{"compound": "tetragonal titanium dioxide (TiO2)", "space_group": "#137", "method": "PBE", "cell volume per atom [Å³/atom]": 10.2, "observed": "TiO2 (P42/mnm): volume 10.41 Å³/atom (diffraction)"}
{"compound": "triclinic Hf3Ge3Si6N16", "space_group": "#1", "method": "LDA", "remark": "doubtful: it includes the strain energy of another functional's geometry", "formation energy [eV atom⁻¹]": -1.13}
{"compound": "Sr3Ru2O7", "space_group": "I4/mmm", "method": "PBE", "electronic DOS in a window of about ±0.4 eV centered on the Fermi energy [states/eV per atom]": 0.387, "spin polarization P close to the Fermi level [%]": -28.71}
{"compound": "trigonal ordered Ge0.5Si0.5O2", "space_group": "#150", "method": "CHGNet 0.3.0 (machine-learned potential)", "cell volume per atom [Å³/atom]": 17.0}